Calculated properties

At the PBE+rVV10L level, the (110) surface of rock-salt NaCl (space group Fm-3m) (18.1 Å film) shows an E_vac − E_VBM of 6.27 eV. As measured, NaCl (Fm-3m) has an ionisation energy of 9 eV.

At the PBEsol level, MnFeTe2 (space group P-3m1) shows a lowest optical phonon frequency at Γ (imaginary shown as negative) of 137.7 cm⁻¹.

At the HSE06 level, the SnPb4Se5(010) surface (space group R-3m) (d_slab = 8.6 Å) shows a calculated minimum direct band gap of 1.357 eV.

According to PBE, the (100) surface of GaPb2Sn2 (space group P2/c) (6.1 Å film) has an E_vac − E_F of 3.58 eV.

At the PBEsol level, ordered Ga0.5Al0.5P (space group Pmn21) shows a lattice parameter a of 3.847 Å, a lattice constant b of 6.663 Å, a length of lattice vector c of 6.330 Å, a density of 3.248 g/cc, a nearest-neighbor distance averaged over all atoms of 2.358 Å and a minimum interatomic distance of 2.357 Å.

At the HSE06 level, Al_Pb in TiZrPb2O6 (space group P4mm) (1 out of 6) shows a total spin magnetic moment of the cell of 1 μB and a largest local magnetic moment (spin contribution) of 0.490 μB.

At the PBEsol level, neutral V_Ca in CaSb2 (space group P21/m) (24-atom supercell, Sb-rich conditions) (remark: doubtful) shows a ΔE_f of 0.73 eV.

At the r2SCAN level, the Heusler SnFe2Ti(110) surface (space group Fm-3m) (d_slab = 6.3 Å) (remark: doubtful: it includes the strain energy of another functional's geometry) shows a specific surface energy of 1.67 J/m^2.

At the PET-OMAD-S+D3(BJ) (machine-learned potential) level, a sheet of 1T-HfSe2 (space group P-3m1) (1 layer) shows a cleavage energy E_cl of 0.71 J/m^2.

At the HSE06@PBE level, the ordered Sn0.5Si0.5O2(010) surface (space group Cmmm) (d_slab = 9.7 Å) shows a calculated minimum direct band gap of 3.132 eV.

According to optB88-vdW, a neutral Li interstitial in Ba2ZrTiO6 (space group Cm) (30-atom cell, from the pure elements) (remark: doubtful: it includes the strain energy of another functional's geometry) has a ΔE_f of 1.26 eV.

According to PBE, the SnCuAg2(010) surface (space group P21/m) (d_slab = 9.3 Å) has a nearest-neighbor distance averaged over all atoms of 2.747 Å, a separation of the film's two opposite outermost atomic planes of 7.228 Å and a minimum interatomic distance of 2.682 Å.

At the PBE level, Cd2Zn3S4Se (space group R3m) shows a C13 of 37.83 GPa, a C33 of 111.8 GPa and a C44 of 19.53 GPa.

According to optB88-vdW, the ZnCd4S2Se3(100) surface (space group Imm2) (d_slab = 8.3 Å) (remark: doubtful: it includes the strain energy of another functional's geometry) has a specific surface energy of 0.47 J/m^2.

According to LDA, ordered In0.5Ga0.5S (space group P-6m2) has a calculated maximum bandgap in the neighbourhood of the Fermi energy of 0.793 eV and a calculated ε(lowest unoccupied) − ε(highest occupied) of 0.793 eV.

At the PET-OMat-S (machine-learned potential) level, InAl2N3 (space group P-3m1) shows a ΔH_f of -0.63 eV atom⁻¹.

At the vdW-DF2 level, the CrCuS2(11-20) surface (space group R3m) (d_slab = 3.5 Å) shows a largest local magnetic moment (spin contribution) of 3.058 μB.

According to r2SCAN+rVV10, Zr3Se2S4 (space group P-1) has a calculated energy band gap of 0.92 eV.

According to HSE06@PBE, a thin film exposing the (110) face of HgTe (≈12 Å thick, Te → Se substitution at the outermost Te sites) has an E_vac − E_CBM of 4.72 eV.

At the HSE06@PBE level, Bi_As (site 5 of 6) in AlGa2As3 (space group P3m1) (dopant: Bi, 4.17%) shows a calculated maximum bandgap in the neighbourhood of the Fermi energy of 1.154 eV and a calculated ε(lowest unoccupied) − ε(highest occupied) of 1.154 eV.

According to PBEsol, the (010) surface of In2Ga3As5 (space group Cm) (6.2 Å film) has a calculated minimum direct band gap of 0.570 eV. When Ga0.6In0.4As (alloy, F-43m) is measured, the band gap is 0.9 eV (polycrystal, direct, n-type, extrapolated to 0 K, optical absorption).

At the LDA level, the Al3Ru2(001) surface (space group I4/mmm) (d_slab = 7.2 Å) (remark: doubtful) shows a density of states N(E) averaged over approximately E_F ± 0.2 eV of 0.224 states/eV per atom.

At the r2SCAN level, neutral V_Pt in A15 PtNb3 (space group Pm-3n) (32-atom supercell, Nb-rich conditions) shows a ΔE_f of 3.06 eV.

According to r2SCAN, neutral V_O (site 1 of 4) in Zn2MgO3 (space group R3) (24-site supercell) has a calculated maximum bandgap in the neighbourhood of the Fermi energy of 2.020 eV and a calculated ε(lowest unoccupied) − ε(highest occupied) of 2.020 eV. Measurements on Zn2MgO3 (alloy, P63mc) find a band gap of 3.99 eV (film, optical transmission).